Simulation summary

crystal; space group; method; result; experiment
VCr3CuS6; No. 146; r²SCAN; volume 16 Å³/atom; -
cubic perovskite FeCaO3; -; r²SCAN; "largest atomic moment 3.05 μB; magnetisation 0.84 T; size of the spin polarisation at Fermi level 11 %; lead of parallel spins over the best other order 72 meV per magnetic atom"; FeCaO3 (Pnma): ordered moment = 3.5 μB (for Fe, the larger of two Fe moments, in a spiral model, at 15 K, by neutron diffraction, on a powder)